r²SCAN predicts that MnCu₂SiS₄ (Pmn2₁) has a largest spin moment on one atom of 4.337 μB. Experiment gives it an ordered moment of 4.1 μB (for Mn, 2 K, neutron powder diffraction).
r²SCAN predicts that the Va_Ta× defect in W₂CoTa (F-43m) (32-atom cell, from the pure elements) (remark: not the ground state) has a defect formation energy of 3.66 eV.
r²SCAN predicts that a (001) slab of C54-TiSi₂ (17.0 Å film) has a density of states within about 0.2 eV of the Fermi level of 0.449 states/eV per atom.
r²SCAN gives ordered Hf₀.₁₂₅Zr₀.₈₇₅N (C2/m) a density of states within about 0.4 eV of the Fermi level of 0.336 states/eV per atom.
PBE gives AlInO₃ (R32) (remark: doubtful) a hole mass (harmonic mean over directions) of 1.894 m_e.
PBE predicts that Al substituting for Si (site 5 of 5) in PbGeSi14 (P-42m) (1 in 28) (remark: doubtful) has a net spin moment of the cell of 0.245 μB and a largest spin moment on one atom of 0.015 μB.
revTPSS predicts that the Iᵢ× defect in cubic TlI (32-atom cell) (remark: doubtful) has a net spin moment of the cell of 0.333 μB and a largest spin moment on one atom of 0.082 μB.
PET-OMAD-S (machine-learned potential) gives Ge (Cmcm) a volume of 24.7 Å³/atom. In the lab, Ge (Fd-3m) shows a volume of 22.63 Å³/atom (298 K, diffraction).
r²SCAN gives AgCuCs₆O₂ (P-6m2) a volume of 40.2 Å³/atom.
PBEsol gives a (0001) slab of SnMn₃ (P6₃/mmc) (8.6 Å film) a density of states within about 0.2 eV of the Fermi level of 1.117 states/eV per atom, a spin polarisation near the Fermi level of -11.40 % and a largest spin moment on one atom of 2.904 μB.
LDA gives a (010) slab of Cd₃SSeTe (Cm) (8.8 Å film) an ionization energy of 5.87 eV.
r²SCAN predicts that a (001) slab of SnAuCu (I4/mmm) (19.2 Å film) (remark: doubtful) has a density of states within about 0.2 eV of the Fermi level of 0.332 states/eV per atom.